{"compound": "zincblende CdSe", "method": "CHGNet 0.3.0 (machine-learned potential)", "V/N [Å3/atom]": 30, "observed": "CdSe (P63mc): volume 28.05 Å³/atom (diffraction)"}